First-principles data

| Crystal | Symmetry | Case | experiment | Method | Remark | Result |
|---|---|---|---|---|---|---|
| triclinic HfSnSi₂O₈ | P1, #1 | - | - | PBE | - | effective mass of electrons 0.98 m0 |
| hexagonal beryllium difluoride | P6₂22, #180 | - | a = 4.9, c = 5.38 Å (diffraction) | r2SCAN | doubtful | cell parameter along the c axis 5.335 angstrom |
| wurtzite gallium monophosphide | P6₃mc, #186 | - | GaP (P63mc): band gap = 2.19 eV (nanostructure, film, 10 K, photoluminescence excitation) | rSCAN | - | calculated largest energy gap near the Fermi level 1.661 eV; calculated gap between the highest occupied and lowest unoccupied levels 1.661 eV |
| Mn₂AlSb | - | thin film exposing the (100) face, slab thickness of about 10 Å, indexed in the ordered cell, Sb atoms nearest the surface replaced with Bi | - | PBE | - | mean nearest-neighbour distance 2.594 angstrom; separation of the outermost nuclei along the surface normal 9.473 angstrom; shortest interatomic distance between a substituted site and the remainder of the film 2.785 angstrom |
| tetragonal Hg₂MgS₂Se(100) slab | I4̄m2, #119 | 8.4 Å slab | - | PBEsol | - | ionization energy 5.66 eV |
| rutile-type silicon(IV) oxide(110) slab | - | 8.9 Å slab | SiO2 (phase not stated): electron affinity = 0.9 eV | PBEsol | - | E_vac − E_CBM 4.25 eV |
| monoclinic GaB₆As | C2, #5 | neutral antisite arsenic on the gallium sublattice (site 1 of 2), 32-atom supercell, elemental reference states | - | r2SCAN | - | ΔEf -1.01 eV |
| ZrTiSi2 | Pmn21 | Ga substituting for Si (next to 2 Si, 3 Ti and 4 Zr), 1 in 16 | - | PET-MAD-S 1.6 (machine-learned potential) | - | substitution energy 0.47 eV |
| orthorhombic magnesium orthostannate(010) slab | Pbam, #55 | 14.7 Å slab | - | PBE | doubtful: it includes the strain energy of another functional's geometry | surface formation energy 1.15 J/m² |
| rhombohedral trinickel disulphide(0001) slab | - | 9.3 Å slab | - | revPBE | - | E_vac − EF 5.09 eV |
| zirconium trisulphide | - | nanosheet | - | LDA | - | ionization energy 6.19 eV |
| monoclinic TaNbV₂O₁₀ | Pm, #6 | - | - | r2SCAN | - | a-axis length 3.975 angstrom; b lattice parameter 3.713 angstrom; cell parameter along the c axis 12.35 angstrom; lattice angle β of the conventional cell 90.02 ° |